{"formula": "β-tridymite SiO2", "xc": "LDA", "cell volume per atom [A^3/atom]": 16.7, "measured": "volume = 15.23 Å³/atom (diffraction)"}